tetragonal BaLiSeF (No. 129); r2SCAN; volume 21.5 Å³ per atom
triclinic C<sub>7</sub>H<sub>10</sub>N<sub>2</sub>O<sub>2</sub> (No. 2), at 2 GPa; r²SCAN+rVV10; volume 7.4 Å³ per atom [measured: C7H10N2O2 (P-1) at ambient pressure: volume 9.08 Å³/atom (diffraction)]
monoclinic barium molybdenum sulfide Ba<sub>3</sub>MoS<sub>6</sub> (No. 12); PBEsol; volume 26.8 Å³ per atom
monoclinic ordered RuAs<sub>1.5</sub>P<sub>0.5</sub> (No. 6); vdW-DF3-opt2; volume 16.4 Å³ per atom
perovskite KNiF3 (Pm-3m), +1.5% biaxial strain in the (001) plane; SevenNet-l3i5 (machine-learned potential); volume 13.8 Å³ per atom
trigonal magnesium zinc oxide MgZn<sub>2</sub>O<sub>3</sub> (No. 156), -1.2% uniaxial strain along [11-20]; PBEsol; volume 11.8 Å³ per atom
tetragonal chromous oxide (No. 131), -2.4% biaxial strain in the (001) plane; r2SCAN; volume 11.2 Å³ per atom
monoclinic titanium tungsten molybdenum selenide Ti<sub>2</sub>WMoSe<sub>8</sub> (No. 8); rVV10; volume 22.0 Å³ per atom
TiNb2MoS8 (Imm2); r²SCAN+D3(BJ); volume 19.0 Å³ per atom
monoclinic Cd<sub>2</sub>Hg<sub>3</sub>Se<sub>2</sub>TeS<sub>2</sub> (No. 6), at 4.5 GPa; SOGGA; volume 25.3 Å³ per atom
rhombohedral CaZnCdWO<sub>6</sub> (No. 146); r2SCAN; volume 12.6 Å³ per atom
rhombohedral tungsten cobalt iridium silicide W<sub>2</sub>CoIrSi<sub>2</sub> (No. 166); HSE03; volume 15.7 Å³ per atom
rhombohedral PbMgSSe (No. 160); r2SCAN; volume 23.4 Å³ per atom
TaP (P-6m2); PET-OMat-S (machine-learned potential); volume 15.9 Å³ per atom
orthorhombic MnPtCo<sub>3</sub>Ni<sub>3</sub> intermetallic (No. 38); SevenNet-l3i5 (machine-learned potential); volume 11.7 Å³ per atom
VSn4S6Se4 (P3m1); rVV10; volume 23.9 Å³ per atom
tetragonal sodium lanthanum titanate (No. 123); r2SCAN; volume 11.7 Å³ per atom
Ir2Ni (Cmcm); PBEsol; volume 12.9 Å³ per atom
YCrB4 (Cmmm); r2SCAN; volume 9.7 Å³ per atom [measured: YCrB4 (Pbam): volume 9.87 Å³/atom (diffraction)]
orthorhombic calcium tin fluoride Ca<sub>3</sub>SnF<sub>2</sub> (No. 63), at 0.5 GPa; PBEsol; volume 22.1 Å³ per atom
monoclinic Fe<sub>2</sub>S<sub>3</sub>N (No. 12), C2/m order with 0% unlike pairs; PBEsol; volume 12.3 Å³ per atom
AlSbSe (P21/m); r²SCAN+D3(BJ); volume 29.3 Å³ per atom
rhombohedral Ni<sub>3</sub>Cu<sub>2</sub> intermetallic (No. 166); PBEsol; volume 10.7 Å³ per atom
tetragonal Hf<sub>2</sub>MoIn intermetallic (No. 123); MACE-MPA-0 (machine-learned potential); volume 20.0 Å³ per atom
trigonal arsenic(II) sulfide (No. 164); LDA (remark: doubtful: it relaxed to a cell whose proportions differ from the given one's by over 8%); volume 19.7 Å³ per atom [measured: AsS (P21/c): volume 25.00 Å³/atom (293 K, diffraction)]
orthorhombic PdAu<sub>2</sub>Fe<sub>4</sub> intermetallic (No. 65); EAM (force field); volume 13.5 Å³ per atom
monoclinic C<sub>6</sub>H<sub>3</sub>Cl<sub>3</sub> (No. 15), -0.8% biaxial strain in the (001) plane; PET-OMat-S+D3(BJ) (machine-learned potential); volume 14.4 Å³ per atom
triclinic C<sub>10</sub>H<sub>14</sub>FeN<sub>4</sub>O<sub>12</sub> (No. 2), at 2 GPa; r²SCAN+rVV10; volume 8.1 Å³ per atom [measured: C10H14FeN4O12 (P-1) at ambient pressure: volume 9.23 Å³/atom (292 K, diffraction)]
Fe3CoMnNi (P4mm); MEAM (force field); volume 11.7 Å³ per atom
trigonal tin tungsten molybdenum sulfide Sn<sub>2</sub>WMoS<sub>8</sub> (No. 156), -1% uniaxial strain along [1-100]; rev-vdW-DF2 (remark: doubtful: the cells may differ in a second way, such as a distortion that only some of them made, so their differences needn't come from the stated change); volume 20.0 Å³ per atom
monoclinic lead cadmium tin selenide Pb<sub>6</sub>CdSnSe<sub>8</sub> (No. 10), -1% uniaxial strain along [100]; HSE06; volume 28.2 Å³ per atom
tetragonal CaPdSi<sub>2</sub>Ge (No. 107); PBEsol; volume 18.1 Å³ per atom